DFT results

[HSE06@PBE] GaInS2 in R3m, two-dimensional crystal, 2-layer-thick film: calculated minimum direct band gap = 2.302 eV
[HSE03] chalcopyrite CuAlSe2 in I-42d, (110) surface, 5.9 Å film: calculated band gap = 1.31 eV; vs experiment: bulk CuAlSe2 (I-42d): band gap = 2.5 eV (optical absorption and thermoreflectance)
[r2SCAN+rVV10] Si5Ge4Sn in R3m (remark: doubtful: it includes the strain energy of another functional's geometry): formation energy per atom = 0.07 eV atom⁻¹
[PBE+D3] Mg2CdZn2CuO6 in Cm (remark: doubtful): DOS within ~0.4 eV of EF = 0.243 states/eV per atom, spin polarisation in the vicinity of the Fermi level = -70.28 %
[HSE06] (11-20) Al3PAs2 surface in P3m1, t_film = 6.0 Å: electron affinity = 4.90 eV
[PBEsol] (001) dicesium oxide surface in Pnnm, t_film = 4.2 Å: valence band maximum below the vacuum level = 1.51 eV
[PET-OMAD-S (machine-learned potential)] BiSb3 in R3m: volume per atom = 31.0 Å3/atom
[SCAN] Nb3TaN4 in P-6m2: DOS within ~0.4 eV of EF = 0.088 states/eV per atom
[MACE-MPA-0 (machine-learned potential)] (010) PbAu2BaO4 surface in C2/m, t_film = 9.5 Å: γ_surf = 0.34 J/m²
[PBE] AlGaNAs in R3m: DOS within ~0.2 eV of EF = 0.153 states/eV per atom, average vF = 4.756 10⁵ m/s
[r2SCAN] hexagonal perovskite rubidium nickel trichloride, neutral missing chlorine atom (v_{Cl}), supercell of 30 atoms (remark: doubtful): calculated largest energy gap near the Fermi level = 1.072 eV
[vdW-DF-C09] Pb3ZrTi2O9 in P4mm, neutral Ti vacancy (site 2 of 2), 30-atom cell (remark: doubtful: the moment doesn't fit the electron count, so bands are partly filled on this k-mesh): net spin magnetisation per cell = 1.086 μ_B, maximum site-projected spin moment = 0.608 μ_B
[PBE] gamma-lithium aluminium oxide, sodium atom occupying a lithium lattice site (Na_{Li}), 1 out of 8: calculated largest energy gap near the Fermi level = 4.438 eV, calculated gap between the highest occupied and lowest unoccupied levels = 4.438 eV
[PBE] V2CN in P4/mmm, Ta substituting for V (next to 4 C and 2 N), 1 in 16: substitution energy = 0.10 eV
[PBEsol] Ta3Ge2Si4, (001) film, about 13 Å thick ({0001} on the underlying hexagonal axes): electron work function = 4.27 eV
[PBEsol] Al3In2As5 in Cm, neutral missing arsenic atom (v_{As}) (site 1 of 5), 30-atom supercell, referenced to the pure elements (remark: doubtful): formation enthalpy = 3.75 eV
[PBE] LiSbTiSnO6 in R3: volume per atom = 12.2 Å3/atom
[MACE-MPA-0+D3(BJ) (machine-learned potential)] Mo3WSe6Te2 in P3m1, bromine atom occupying a tellurium lattice site (Br_{Te}) (site 1 of 2), 1 out of 6: substitution energy = -0.15 eV
[PBE+D3(BJ)] Mg4I5Br3 in Cm: average ε∞ = 3.982, n_avg (long-wavelength limit, mean over directions) = 1.996
[PET-OMat-S (machine-learned potential)] (010) Ga3AlN4 surface in Cm, t_film = 6.3 Å: γ_surf = 1.79 J/m²
[PBEsol] AlLuGa2O6 in R3 (remark: doubtful): mixing enthalpy with respect to R3c GaAlO3 and R3c GaLuO3 = 34.08 meV per atom
[vdW-DF-cx] TaWMoP3 in Amm2, neutral W-on-Ta antisite, 30-atom cell: DOS within ~0.4 eV of EF = 0.408 states/eV per atom
[PBE+D3(BJ)] MoWSe4 in C2/m, two-dimensional crystal, 1 monolayer: calculated band gap = 1.52 eV; vs experiment: Mo0.5W0.5Se2 (monolayer, P63/mmc): optical gap = 1.65 eV (monolayer, 12 K, photoluminescence)
[PBEsol] Sb2SSeTe, neutral Se-on-Sb antisite (next to 3 S and 3 Se) in a sheet, 35-atom cell: distance between the outermost atomic planes = 7.045 angstrom, avg. 1NN radial relaxation around the defect (+ outward, − inward) = 0.065 angstrom, greatest distance moved by any host atom = 0.476 angstrom